Simulation summary

1. GaB2P2Sb [P3m1, no. 156]: hybrid DFT (HSE06) computed minimum vertical band gap 1.179 eV, hole effective mass mh* harmonically averaged over directions 0.240 m_0, isotropic shear modulus μ (Hill approximation) 88.14 GPa, Young's modulus E in the Hill approximation 209.5 GPa, elastic stiffness c11 229.9 GPa, elastic stiffness c12 51.57 GPa
2. BaSiF6 [Fm-3m], +3% biaxial strain in the (001) plane: vdW-DF-cx computed minimum vertical band gap 6.648 eV
3. NaTe [R3m, no. 160]: DFT (PBEsol) (remark: doubtful: the gap is so narrow that the bands may be crossed or inverted) computed minimum vertical band gap 0.065 eV
4. chalcopyrite MgGeSb2, pressure: 1.5 GPa: hybrid DFT (HSE06) computed minimum vertical band gap 1.125 eV
5. Al3BN2P2 [P-4m2, no. 115], biaxially strained by +1.6% in the (001) plane: TASK computed minimum vertical band gap 1.304 eV
6. CsLi2ScBr6 [R-3]: DFT (PBEsol) computed minimum vertical band gap 3.327 eV
7. AlGaIn2O6 [P-6m2, no. 187], biaxially strained by +1.6% in the (0001) plane: r2SCAN+rVV10 computed minimum vertical band gap 2.619 eV
8. Al3AsSb2 [I-4m2, no. 119], biaxially strained by -3.6% in the (001) plane: DD-RSH-CAM computed minimum vertical band gap 1.525 eV
9. NH4At [Imm2, no. 44], biaxially strained by -1% in the (001) plane: PBEsol0 computed minimum vertical band gap 4.461 eV
10. Ga3AlN4 [I-42m, no. 121]: r2SCAN+D3(BJ) computed minimum vertical band gap 2.868 eV; vs experiment: Ga3AlN4 (alloy, P63mc): band gap 3.95 eV (film, 106 nm, 300 K, spectroscopic ellipsometry)
11. Al2PAs [P3m1, no. 156], biaxially strained by -2.4% in the (0001) plane: hybrid DFT (HSE06) computed minimum vertical band gap 3.118 eV, strain energy 15.37 meV/atom, mean in-plane normal stress in the tension-positive convention -4.858 GPa
12. Ag2SbAlSe4 [I-4, no. 82]: DFT (PBEsol) computed minimum vertical band gap 1.210 eV
13. rhombohedral KNbO3 [R3m], +1% uniaxial strain along [1-100]: DSH (remark: doubtful: the cells may differ in a second way, such as a distortion that only some of them made, so their differences needn't come from the stated change) computed minimum vertical band gap 5.539 eV
14. ZrSc2CaO6 [R3, no. 146]: mTASK computed minimum vertical band gap 6.042 eV
15. MgGe4Se5 [C2/m, no. 12]: hybrid DFT (HSE06) computed minimum vertical band gap 0.813 eV
16. Mg2Zn2S3Te [Amm2], at 4 GPa: HISS computed minimum vertical band gap 2.439 eV
17. aluminium niobate [P2/c, no. 13], biaxially strained by -1% in the (100) plane: r2SCAN+rVV10 computed minimum vertical band gap 3.788 eV
18. Na2Ga2SeTe3 [C2]: hybrid DFT (HSE06) computed minimum vertical band gap 2.410 eV
19. ZnCdPbMgTe4 [P2/m, no. 10], in the MgPbCdSnTe4 lattice: hybrid DFT (HSE06) computed minimum vertical band gap 1.063 eV
20. SnRb2BrI3 [Immm, no. 71], in the Cs2SnBrI3 lattice: GW (G0W0@HSE06) computed minimum vertical band gap 2.209 eV
21. ZnCsP [P6_3/mmc, no. 194]: DFT (PBEsol) computed minimum vertical band gap 0.743 eV
22. SnCd4GeO8 [C2/m, no. 12], biaxially strained by +1.5% in the (010) plane: HSE12 computed minimum vertical band gap 2.372 eV, strain energy 4.138 meV/atom, mean in-plane normal stress in the tension-positive convention 3.355 GPa
23. strontium hafnium oxide [Cmcm, no. 63], biaxially strained by +1.5% in the (010) plane: hybrid DFT (HSE06) computed minimum vertical band gap 5.499 eV; vs experiment: SrHfO3 (Pnma): band gap 6.1 eV (film, spectroscopic ellipsometry)
24. AlGaScN3 [Imm2, no. 44], pressure: 2.5 GPa: LMBJ computed minimum vertical band gap 3.086 eV